First-principles data

GGA-PBEsol predicts that a (100) slab of CuZn2Al in No. 59 (film 6.4 angstroms in thickness) has a surface energy of 1.0 J m⁻².

r²SCAN gives a neutral F interstitial in Rb2CrF5 in P4/mmm (32-atom cell) (remark: doubtful) a total magnetic moment per cell of 0.000 Bohr magnetons and a largest local spin magnetic moment μ_spin of 2.318 Bohr magnetons.

HSE06 gives a (001) slab of YIr4Ga6 in No. 121 (film 4.6 angstroms in thickness) an electronic density of states near the Fermi level (within about 0.2 eV) of 0.515 states/eV per atom.

WC gives a (100) slab of Pd4Au3Al in No. 139 (film 4.1 angstroms in thickness) an E_vac − E_F of 5.1 eV.

GGA-PBEsol gives a neutral Hf-on-Zr antisite (site 1 of 5) in HfZr5NbN7 in R3m (42-atom cell) an electronic density of states near the Fermi level (within about 0.4 eV) of 0.329 states/eV per atom.

r²SCAN gives Ni5Si in No. 65 (remark: doubtful) a K_0 of 229 GPa.

HSE06 predicts that a (10-10) slab of Ti3Ir2Ge3 in No. 189 (film 18.3 angstroms in thickness) has an E_vac − E_F of 4.7 eV.

r²SCAN predicts that the (110) surface of TaIrSi in Pnma (4.9 Å film) has an E_vac − E_F of 4.6 eV.

GGA-PBEsol predicts that Pt2CuZn in No. 139 (remark: without LO-TO splitting) has a highest phonon wavenumber at q = 0 (without LO–TO splitting) of 225 1/cm.

r2SCAN+SOC predicts that a (100) slab of BaAu3Si in No. 107 (film 9.3 angstroms in thickness) has an E_vac − E_F of 3.6 eV.

r²SCAN predicts that AgCu2GaS4 in Pmn21 has an electronic density of states near the Fermi level (within about 0.4 eV) of 0.662 states/eV per atom.

HSE06 predicts that neutral antisite Ge on the Cd sublattice in Na2CdGeO4 in No. 82 (periodic cell with 40 atoms) has a calculated largest energy gap near the Fermi level of 2.590 eV and a calculated gap between the highest occupied and lowest unoccupied levels of 2.590 eV.

GW (G₀W₀@HSE06) predicts that Tl on the Si site (site 1 of 2) in B3Si in No. 74 (substitution level 1/16) (remark: doubtful) has a calculated largest energy gap near the Fermi level of 0.859 eV. In experiments on undoped B3Si (Imma), the band gap is 2.0 eV (diffuse reflectance).

MS0 predicts that a (100) slab of Ca2Au2Zn in No. 127 (film 11.0 angstroms in thickness) (remark: doubtful) has an electronic density of states near the Fermi level (within about 0.2 eV) of 0.448 states/eV per atom.

r²SCAN predicts that In6N3PAs2 in No. 157 has an electronic density of states near the Fermi level (within about 0.4 eV) of 0.126 states/eV per atom.

LDA predicts that a (100) slab of Cu3Ge (tricopper germanide) in No. 139 (film 14.7 angstroms in thickness) (remark: doubtful) has an electronic density of states near the Fermi level (within about 0.2 eV) of 0.374 states/eV per atom.